At the vdW-DF-cx level, BaZnSnS4 in I-4, No. 82 shows a formation energy per atom of -1.06 eV/atom.
At the PET-MAD, harmonic (on a structure that the potential relaxed and DFT didn't) level, Li8OF3 in R-3m, No. 166 shows a lowest zone-center optical phonon frequency (MLIP, imaginary shown as negative) of 179 1/cm, a highest Γ-point phonon frequency without LO-TO splitting (machine-learning potential) of 573 1/cm, a lowest cell-doubling zone-boundary phonon frequency (MLIP, imaginary modes shown as negative) of 62 1/cm, an imaginary soft-mode frequency from an ML potential (most negative value, 0 if none) of 0 1/cm, a phonon ω_max (MLIP) of 573 1/cm and a MLIP-predicted mean phonon wavenumber of 327 1/cm.
At the r²SCAN level, Mg6HfO8 in Fm-3m, No. 225 shows an electronic contribution to the dielectric constant of 3.15, a frequency of the lowest-lying optic mode at the zone centre of 154 1/cm and a maximum phonon frequency ω_max at Γ (with NAC) of 698 1/cm.
At the r2SCAN+rVV10 level, Cs2ZnInCl5 in I4/mcm, No. 140 shows a density ρ of 3.63 g cm⁻³, a formation energy ΔEcp relative to the most competing phases of 66 meV per atom and an energy of cohesion of 3.13 eV/atom.
At the r²SCAN level, TmIr3B2 in P6/mmm, No. 191 (remark: 4f moments left out) shows a net magnetization of 0.00 μB/atom.
According to a learned potential, on a structure that the potential relaxed and DFT didn't, Li4MgWN4 in I-4, No. 82 has a mean atomic volume of the structure optimised with a machine-learned potential and not with DFT of 10.69 Å^3/atom, a MLIP formation energy (MLIP-relaxed structure, no DFT relaxation) of -0.680 eV/atom and a ΔE_MLIP vs. competing phases (MLIP-relaxed, not DFT-relaxed) of 175 meV per atom.
According to r2SCAN+rVV10, MoReO4F2 in P4/mmm, No. 123 has an optical transmission window width above the lowest-energy plasmon of 0.46 eV, a photon-energy span of the hyperbolic band of 0.97 eV, a chroma in the L*a*b* color space of 27, a CIELAB lightness of 83, a red–green coordinate a* of -10 and a b* value of 25.
According to r²SCAN, pyrite-type SiN2 has a net magnetization of 0.00 μB/atom.
At the r2SCAN+rVV10 level, RbNaSc2O4 in P2/m shows a density ρ of 4.07 g cm⁻³, a formation energy ΔEcp relative to the most competing phases of 73 meV per atom and an energy of cohesion of 5.73 eV/atom.
According to r2SCAN+rVV10, KSnCl3 in P-31m has a net magnetization of 0.00 μB/atom.
According to r²SCAN, Ba2CaBr6 in P-62m, No. 189 has an electronic contribution to the dielectric constant of 3.65.
According to r2SCAN+rVV10, cinnabar-type HgSe in P3221 has a density ρ of 8.89 g cm⁻³, a formation energy ΔEcp relative to the most competing phases of -157 meV per atom and an energy of cohesion of 1.98 eV/atom. As measured, HgSe (F-43m) has a cohesive energy of 1.82 eV per atom (298 K). As measured, HgSe (cubic, F-43m) has a density of 8.26 g/cm³.
According to r²SCAN, KHfF5 in Pnma, No. 62 has an electronic contribution to the dielectric constant of 2.05, a frequency of the lowest-lying optic mode at the zone centre of 18 1/cm and a maximum phonon frequency ω_max at Γ (with NAC) of 608 1/cm.
According to r2SCAN+D4, Ag2TeI6 in P-31m has a depth of the highest opposite-spin valence state below the valence band maximum of 0.00 eV.
At the r²SCAN level, LaPdH3 in Pm-3m shows a net magnetization of 0.00 μB/atom.
At the the learned potential PET-MAD, at its own relaxed structure and not DFT's level, GeOsS in Pmn21, No. 31 shows a volume after relaxation with a machine-learning potential only of 16.09 Å^3/atom, an E_form (relaxed and evaluated with an ML potential) of -0.319 eV/atom and a ΔE_hull from MLFF-only structural relaxation of -48 meV per atom.
According to r2SCAN, of the electrons alone, at long wavelengths, BaTaNbO6 in Pc has a n of 2.164 and a birefringence δ of 0.212.
At the r²SCAN level, CsPb(CO3)F (cesium lead carbonate fluoride) in P-6m2, No. 187 shows a net magnetization of 0.00 μB/atom.
According to r²SCAN, ZnMoO3(TeO3) in R3, No. 146 has a density ρ of 4.90 g cm⁻³ and an energy of cohesion of 4.54 eV/atom. Experimentally, ZnMoO3(TeO3) (orthorhombic, P21212) has a density of 5.412 g/cm³ (from X-ray cell).
At the r²SCAN level, NaLi(BF4)2 in I-4m2, No. 119 shows a density ρ of 2.67 g cm⁻³ and an energy of cohesion of 4.99 eV/atom.
According to r²SCAN, Hf2SnB2 in P63/mmc, No. 194 has an electron-phonon resistivity at 300 K of 8.3 uOhm cm.
According to r²SCAN, Y7In3C2 in Cmmm, No. 65 has a mean absorption cross section per unit volume of a small sphere in water at wavelengths from 700 to 1350 nm of 4.1 μm² per μm³ and a mean absorption cross section per unit volume of a small sphere in water at wavelengths from 400 to 700 nm of 13.7 μm² per μm³.
According to r²SCAN, matlockite-type strontium fluorochloride has a static dielectric constant of 8.1. Experimentally, SrClF (P4/nmm) has a static permittivity of 8.2 (in the basal plane).
According to r²SCAN, Cr3Si-type Zr3Pb has a density ρ of 8.70 g cm⁻³, a formation energy ΔEcp relative to the most competing phases of 10 meV per atom, an energy of cohesion of 5.21 eV/atom and a density of states at the Fermi energy of 0.96 per eV per atom.